Calculated properties

Measurements on Ba2YCu4O8 (Cmmm) find a volume of 13.47 Å³/atom (diffraction). r2SCAN predicts that Ba2YCu4O8 (Cmmm) has an atomic volume of 13.4 Å^3/atom.
r2SCAN gives the (21-30) surface of Lu2In (P63/mmc) a work function Φ of 3.56 eV.
r2SCAN gives N4TaZr4 (I4/m) an elongation of the equilibrium crystal shape of 1, a flatness of the crystal's equilibrium form of 1.02, a percentage of total facet area from the dominant form in the equilibrium morphology of 62.8 %, a Wulff-averaged surface energy of 1.75 J m-2, a 5 nm particle formation energy of -1.458 eV/atom and an ECS sphericity of 0.82.
In experiments on BiO6VZn2 (P-1), the band gap is 2.4 eV (powder, diffuse reflectance). HSE06 (with r²SCAN's spin-orbit coupling added) gives BiO6VZn2 (P-1) (gap: HSE06, wavelength: 589, thickness: 500) a calculated fundamental gap including spin–orbit effects of 4.02 eV and a calculated offset of the smallest direct gap above the band gap in the presence of spin-orbit interaction of 0.03 eV.
r²SCAN+rVV10 predicts that Ag8Hg16In7PdSe32 (P1) has a bulk modulus B of 46 GPa.
r²SCAN+rVV10 gives the (103) surface of BaPd2Sb2 (I4/mmm) a surface energy γ of 0.71 J m-2.
r2SCAN predicts that ScAsTe (Pnma) (elements: metals) has a ΔE for the lowest-energy site swap of two unlike atoms of 1.88 eV.
PBEsol gives the (10-14) face of tetratin triphosphide (R-3m) a work function Φ of 4.21 eV.
HSEsol predicts that Ga4Sb2SeSn (I-42m) has a heat of formation of -0.24 eV/atom.
rev-vdW-DF2 gives Ga7ScSe20 (Cm) a heat of formation of -0.47 eV/atom.
r²SCAN+rVV10 predicts that the (11-20) surface of hcp Hf (P63/mmc) has a surface energy γ of 2.21 J m-2.
the study of a defect (r²SCAN, against HSE06's band edges, with one trapped carrier's self-interaction removed) predicts that an yttrium-for-tin substitution in rutile tin dioxide has a defect formation energy E_f (E_F at midgap, most favorable chemical potentials) of 2.23 eV.
QSGW with the vertex gives BiTe3Y (R3m) a fundamental gap from vertex-corrected quasiparticle self-consistent GW of 1.40 eV and an E_g^dir (QSGW + vertex) of 1.40 eV.
r2SCAN predicts that LiNpO4 (P21/c) has an elongation of the equilibrium crystal shape of 1.28, a flatness of the crystal's equilibrium form of 1.24, a percentage of total facet area from the dominant form in the equilibrium morphology of 44 %, a Wulff-averaged surface energy of 0.506 J m-2, a 5 nm particle formation energy of -2.528 eV/atom and an ECS sphericity of 0.88.
r2SCAN gives the (510) surface of Pr3CoC4 (C2/m) (no spin) a surface energy γ of 1.08 J m-2.
PBEsol predicts that Zn16SbSe15 (Cm) has an atomic volume of 22.7 Å^3/atom.
r²SCAN+rVV10 predicts that Cu2LiPSe4 (Pmn2_1) has an atomic volume of 20.9 Å^3/atom.
HSE06 with spin-orbit coupling predicts that ordered AgGaSe1.5S0.5 (C2) has a calculated energy band gap of 1.60 eV.
r2SCAN gives the (102) face of Nb36RhSi23 (Pmm2) a surface energy γ of 2.43 J m-2.
Measurements on Bi2(SeO3)3 (P21/c) find a volume of 15.25 Å³/atom (293 K, diffraction). r2SCAN predicts that bismuth selenite (Pnma) has an atomic volume of 15.7 Å^3/atom.
r²SCAN, against HSE06's band edges gives Cu on In's site in InAl3N4 (Cm) a donor ionisation energy (E_C − E_D) of 2.91 eV, an acceptor charge transition level referenced to the VBM of 1.70 eV and a trap depth of the deepest defect level, relative to the nearest band edge of 1.70 eV.
r2SCAN predicts that MoO6Sc3 (R-3) has a magnetic moment per atom of 0.00 Bohr magnetons per atom.
r²SCAN+rVV10 predicts that Se4Ti3 (P6_3/m) has a magnetic moment per atom of 0.00 Bohr magnetons per atom.
the study of doping limits (r²SCAN, against HSE06's band edges) gives Cd2SiO4 (R-3) a p-type Fermi level limit above E_v of 2.02 eV.
an optimally tuned hybrid (PBE-based, with a spin-orbit correction) gives Cu2MgSiTe4 (I-42m) a calculated E_g^dir − E_g (optimally tuned hybrid) of 0.10 eV.
r2SCAN gives the (112) face of CaGa4Ni (Cmcm) (spin-paired calculation) a work function Φ of 3.99 eV.
r2SCAN gives BC2Sc2 (I4/mmm) a density of 3.50 g cm⁻³, a decomposition energy ΔE_d (compound minus competing phases) of -21 meV per atom, a cohesive energy of 6.60 eV/atom and a density of states at the Fermi level of 0.35 per eV per atom.
r²SCANh gives Bi3ScNb12O36 (Cm) a calculated fundamental gap including spin–orbit effects of 3.41 eV, a density of 6.04 g cm⁻³ and a decomposition energy ΔE_d (compound minus competing phases) of 31 meV per atom.
r2SCAN gives In3Rh4Ti (Im-3m) a transport spin polarization (negative if minority spins dominate) of 0.00 %, a minimum plasma frequency over all directions of 3.82 eV, a maximum directional plasma frequency ω_p,max of 3.82 eV, a resistivity–mean free path product of 16.3 10⁻¹⁶ Ω m², a (ρλ)_min (best transport axis) of 16.3 10⁻¹⁶ Ω m² and a worst-axis ρλ product of 16.3 10⁻¹⁶ Ω m².
r²SCAN+rVV10 gives CuRh2Zr (P4/mmm) a heat of formation of -0.65 eV/atom.
r2SCAN predicts that ZrTa2B6 (P6/mmm) (remark: with spin-orbit coupling) has a decomposition energy ΔE_d (compound minus competing phases) of 41 meV per atom.
r2SCAN predicts that CaCuO4V (Cmcm) has a density of 4.05 g cm⁻³, a decomposition energy ΔE_d (compound minus competing phases) of 49 meV per atom and a cohesive energy of 5.56 eV/atom.